[DFT (r2SCAN)] stishovite (SiO2) [P42/mnm], N substituting for O, under +1% of biaxial strain in the (001) plane, 3.12% N: calculated largest energy gap near the Fermi level = 4.480 eV, calculated occupied-unoccupied gap = 1.685 eV; vs experimental value: undoped SiO2 (P42/mnm): optical gap 8.75 eV (single crystal, 290 K, optical absorption threshold)
[GFN1-xTB (tight binding)] B2NP [Cm]: calculated largest energy gap near the Fermi level = 0.667 eV, calculated occupied-unoccupied gap = 0.667 eV
[DFT-LDA] HfZr3O8 [Pmm2]: calculated largest energy gap near the Fermi level = 4.055 eV, calculated occupied-unoccupied gap = 4.055 eV
[HSE06@PBE] Al2GaInO6 [Cm, no. 8]: calculated largest energy gap near the Fermi level = 4.253 eV, calculated occupied-unoccupied gap = 4.253 eV
[DFT (r2SCAN)] Ga2S2Te [I4_1md, no. 109]: calculated largest energy gap near the Fermi level = 2.486 eV, calculated occupied-unoccupied gap = 2.486 eV
[DFT (PBEsol)] AlScO3 [R3m, no. 160]: calculated largest energy gap near the Fermi level = 4.035 eV, calculated occupied-unoccupied gap = 4.035 eV
[SCAN] SiC [Amm2, no. 38], ε_biaxial = +3%, strain plane (001) in the ordered-cell basis: calculated largest energy gap near the Fermi level = 0.518 eV, calculated occupied-unoccupied gap = 0.518 eV; vs experimental value: unstrained SiC (phase not stated): band gap 3.0 eV (indirect, at low temperature)
[r2SCAN+D3(BJ)-ATM] NbLi4KO5 [P-1, no. 2], neutral O vacancy (site 4 of 5), 44-atom supercell: calculated largest energy gap near the Fermi level = 2.298 eV, calculated occupied-unoccupied gap = 1.941 eV
[DFT (PBEsol)] FeBi2LaO6 [R3, no. 146], Sn dopant on a Bi site (6-fold site), substitution level 1/8 (remark: doubtful): calculated largest energy gap near the Fermi level = 0.933 eV, calculated occupied-unoccupied gap = 0.000 eV
[DFT-LDA] Al3PAs2 [P3m1, no. 156], Ti dopant on an Al site (site 2 of 6), substitution level 1/18: calculated largest energy gap near the Fermi level = 0.983 eV, calculated occupied-unoccupied gap = 0.000 eV
[DFT-LDA] In4ZnCdO8 [I-4m2, no. 119]: calculated largest energy gap near the Fermi level = 1.026 eV, calculated occupied-unoccupied gap = 1.026 eV
[PBE0@PBE] GeSiO4 [P2_1, no. 4]: calculated largest energy gap near the Fermi level = 6.654 eV, calculated occupied-unoccupied gap = 6.654 eV
[PBE+D3(BJ)] Mo2SSe2Te [P3m1, no. 156], Sb dopant on a Mo site (next to 3 S and 3 Te), x_Sb = 12.5%: calculated largest energy gap near the Fermi level = 0.289 eV, calculated occupied-unoccupied gap = 0.000 eV
[DFT (PBE)] Al2GaInN4 [P-42m, no. 111]: calculated largest energy gap near the Fermi level = 1.970 eV, calculated occupied-unoccupied gap = 1.970 eV
[PBE0] Mg2Br3I [P3m1]: calculated largest energy gap near the Fermi level = 4.767 eV, calculated occupied-unoccupied gap = 4.767 eV
[DFT (PBE)] Al2GaScO6 [R3, no. 146]: calculated largest energy gap near the Fermi level = 4.672 eV, calculated occupied-unoccupied gap = 4.672 eV
[hybrid DFT (HSE06)] wurtzite ZnS: calculated largest energy gap near the Fermi level = 3.304 eV, calculated occupied-unoccupied gap = 3.304 eV; vs experimental value: band gap 3.91 eV (2H, 2 K, gap at Gamma)
[PBE+D3] AlGaInAs3 [Cm, no. 8]: calculated largest energy gap near the Fermi level = 0.312 eV, calculated occupied-unoccupied gap = 0.312 eV
[HSE06@PBE] ZrOS [P213], N substituting for S, 1 in 8: calculated largest energy gap near the Fermi level = 1.919 eV, calculated occupied-unoccupied gap = 1.348 eV, total magnetic moment per cell = 1 μ_B, maximum atom-resolved spin moment = 0.231 μ_B
[LAK] ZrSiC2 [R3m, no. 160]: calculated largest energy gap near the Fermi level = 1.546 eV, calculated occupied-unoccupied gap = 1.546 eV
[r2SCAN+rVV10] FeTlCs2F6 [Fm-3m, no. 225], Hg dopant on a Tl site, substitution level 1/4: calculated largest energy gap near the Fermi level = 0.613 eV, calculated occupied-unoccupied gap = 0.613 eV
[hybrid DFT (HSE06)] Ta2NaKO6 [P4/mmm, no. 123], N dopant on an O site (4-fold site), substitution level 1/24 (remark: doubtful): calculated largest energy gap near the Fermi level = 1.995 eV
[rSCAN] Al4P3As [Amm2, no. 38], Pb dopant on an Al site (next to 1 As and 3 P), substitution level 1/16: calculated largest energy gap near the Fermi level = 1.013 eV, calculated occupied-unoccupied gap = 0.000 eV
[PW91] Ge3N4 [I-43d, no. 220]: calculated largest energy gap near the Fermi level = 1.483 eV, calculated occupied-unoccupied gap = 1.483 eV